We ran rigid-ion Morse (force field) on FeCuCa2O4 (space group No. 123) (biaxial ε_∥ = +2.4%, (001) plane) (remark: doubtful: it relaxed to a cell whose proportions differ from the given one's by over 8%) and found that its average volume per atom is 11.7 Å3/atom.

We ran r2SCAN on Co2NiS4 (space group No. 227) and found that its average volume per atom is 14.4 Å3/atom.

As measured, S (Fddd) has a volume of 26.15 Å³/atom (293 K, diffraction). We ran PET-OMAD-S+D3(BJ) (machine-learned potential) on S (space group No. 154) (remark: doubtful: it relaxed to a cell whose proportions differ from the given one's by over 8%) and found that its average volume per atom is 20.3 Å3/atom.

When NiNaKF4 (space group No. 42) (biaxial ε_∥ = +1%, (110) plane) is calculated with PET-OMat-S+D3(BJ) (machine-learned potential), the average volume per atom is 14.3 Å3/atom.

We ran r2SCAN on Ba2SrTi3O9 (space group Cm) (+0.5% biaxial strain in the (001) plane) and found that its average volume per atom is 12.7 Å3/atom.

When ordered PbZr0.5Ti0.5O3 (space group No. 123) is calculated with PBE+U, the average volume per atom is 13.7 Å3/atom.

As measured, unstrained Mo2Zr (Fd-3m) has a volume of 18.20 Å³/atom (diffraction). When C15 Mo2Zr (ε_[110] = +0.8%, uniaxial) is calculated with PBEsol, the average volume per atom is 17.9 Å3/atom.

As measured, Mg (P63/mmc) has a volume of 23.79 Å³/atom (diffraction). When α-Mg is calculated with PBEsol, the average volume per atom is 22.5 Å3/atom.

As measured, Se (P21/c) has a volume of 28.47 Å³/atom (173 K, diffraction). We ran PBE on Se (space group No. 12) and found that its average volume per atom is 23.1 Å3/atom.

We ran PET-OMat-S (machine-learned potential) on Ti3W2Al11 (space group P4mm) (-0.8% uniaxial strain along [110]) and found that its average volume per atom is 15.5 Å3/atom.

We ran MACE-MPA-0 (machine-learned potential) on Pb3S2Se (space group No. 164) and found that its average volume per atom is 28.2 Å3/atom.

When NbHfSi2O8 (space group No. 115) is calculated with PBE, the average volume per atom is 10.3 Å3/atom.

Experimentally, unstrained FeKCl3 (Pnma) has a volume of 23.71 Å³/atom (diffraction). When FeKCl3 (space group No. 62) (biaxial ε_∥ = -1.5%, (010) plane) is calculated with MACE-MPA-0 (machine-learned potential), the average volume per atom is 24.6 Å3/atom.

We ran PET-MAD-S 1.6 (machine-learned potential) on CaOsO3 (space group I4/mcm) (+2.25% uniaxial strain along [110]) and found that its average volume per atom is 11.8 Å3/atom.

When ordered Ge0.625Si0.375 (space group No. 156) is calculated with PET-OMat-S (machine-learned potential), the average volume per atom is 22.4 Å3/atom.

When NiFeB2 (space group No. 26) (ε_[010] = -1.6%, uniaxial) is calculated with PBEsol, the average volume per atom is 7.6 Å3/atom.

When Fe2Mo2NbSc (space group No. 44) (ε_[010] = +0.5%, uniaxial) is calculated with PBE, the average volume per atom is 15.5 Å3/atom.

When LiAg2Cd (space group Fm-3m) is calculated with PBE, the average volume per atom is 18.0 Å3/atom.

When HfNiO3 (space group No. 161) is calculated with SevenNet-l3i5 (machine-learned potential), the average volume per atom is 11.4 Å3/atom.

When GeBiSbTe4 (space group No. 160) (biaxial ε_∥ = -2%, (0001) plane) is calculated with MACE-MPA-0 (machine-learned potential), the average volume per atom is 30.8 Å3/atom.

When ordered GaP0.5As0.5 (space group No. 156) is calculated with PBEsol, the average volume per atom is 21.3 Å3/atom.

When Rb6BiAs (space group P4/mmm) (at 3 GPa) is calculated with PBE+D3, the average volume per atom is 35.3 Å3/atom.

When TiS3 (P21/m) is measured, the volume is 18.12 Å³/atom (293 K, diffraction). We ran GFN1-xTB (tight binding) on TiS3 (space group No. 11) (remark: doubtful) and found that its average volume per atom is 16.2 Å3/atom.

When Hf2AlLiO6 (space group No. 25) is calculated with PBE, the average volume per atom is 12.9 Å3/atom.